First-principles data

HSE06@PBE run on monoclinic GaAlO3 finished: calculated minimum direct band gap = 5.360 eV; vs measured: GaAlO3 (alloy, R-3c): band gap = 6.45 eV (film, XPS energy-loss onset)